First-principles data

At the DFT-PBEsol level, Ta5NbN6 (space group P-6, hexagonal) (ε_[11-20] = -1.2%, uniaxial) shows a lattice constant a of 5.188 Å, a lattice constant c of 5.805 Å, a density of 13.39 g/cm³, a mean distance to the nearest neighbour of 2.069 Å, a shortest distance from N to its first shell of neighbours of 2.025 Å and a longest distance from N to its first shell of neighbours of 2.164 Å. At the DFT (r2SCAN) level, ordered Si2.5Ge0.5N4 (space group Pm, monoclinic) (-3% (001) biaxial strain) shows a lattice constant a of 7.430 Å, a lattice constant b of 2.846 Å, a lattice constant c of 7.758 Å, a density of 3.749 g/cm³, a mean distance to the nearest neighbour of 1.717 Å and a shortest distance from Ge to its first shell of neighbours of 1.782 Å. At the DFT-PBE level, La3Ni8Sn4 (space group P63mc) shows a lattice constant a of 9.044 Å and a lattice constant c of 7.692 Å. According to DFT-PBEsol, TiNbO4 (space group Cmmm, orthorhombic) has a lattice constant a of 6.621 Å, a lattice constant b of 6.759 Å, a lattice constant c of 2.952 Å, a density of 5.149 g/cm³ and a mean distance to the nearest neighbour of 1.980 Å. According to DFT-PBE, MgY2Se4 (space group P-6m2, hexagonal) has a lattice constant a of 4.825 Å, a lattice constant c of 11.30 Å, a density of 3.776 g/cm³ and a mean distance to the nearest neighbour of 2.656 Å. According to DFT-PBEsol, LaYAl2O6 (space group I-42m, tetragonal) (ε_[001] = +0.5%, uniaxial) has a lattice constant a of 5.249 Å, a lattice constant c of 7.576 Å, a density of 6.010 g/cm³, a mean distance to the nearest neighbour of 1.997 Å, a shortest distance from O to its first shell of neighbours of 1.894 Å and a longest distance from O to its first shell of neighbours of 1.896 Å. According to PBE+U, Li2Eu2Fe15 (space group R-3m, rhombohedral) has a lattice constant a of 8.746 Å and a lattice constant c of 12.00 Å. At the DFT-PBEsol level, ordered Sr0.5Ca0.5Mg2 (space group P6_3mc, hexagonal) (-3% (0001) biaxial strain) shows a lattice constant a of 6.120 Å, a lattice constant c of 10.34 Å, a density of 2.228 g/cm³, a mean distance to the nearest neighbour of 3.235 Å, a shortest distance from Mg to its first shell of neighbours of 3.033 Å and a longest distance from Mg to its first shell of neighbours of 3.148 Å. According to DFT-PBE, a two-dimensional (2D) nanosheet of AgPb4O4Cl has a lattice constant a of 8.321 Å, a mean distance to the nearest neighbour of 2.308 Å, a height between the outermost atoms of 5.907 Å, a shortest distance from Cl to its first shell of neighbours of 2.479 Å and a longest distance from Cl to its first shell of neighbours of 2.479 Å. At the DFT-PBE level, AlB2P3 (space group P3m1, trigonal) (ε_[0001] = -0.5%, uniaxial) shows a lattice constant a of 3.417 Å, a lattice constant c of 8.602 Å, a density of 2.702 g/cm³, a mean distance to the nearest neighbour of 2.029 Å, a shortest distance from Al to its first shell of neighbours of 2.239 Å and a longest distance from Al to its first shell of neighbours of 2.375 Å. At the DFT (LDA) level, Pt4PdNi3Si8 (space group Pm) (-2.4% biaxial strain in the (001) plane) shows a lattice constant a of 5.264 Å, a lattice constant b of 3.372 Å, a lattice constant c of 11.92 Å, a density of 10.10 g/cm³, a mean distance to the nearest neighbour of 2.328 Å and a shortest distance from Ni to its first shell of neighbours of 2.274 Å. At the PBE+U level, MnBiVO5 (space group P-1, triclinic) shows a lattice constant a of 5.477 Å, a lattice constant b of 7.057 Å and a lattice constant c of 7.134 Å. As measured, MnBiVO5 (P-1) has a = 6.912, b = 6.991, c = 5.354 Å (X-ray diffraction, on the paper's own axes).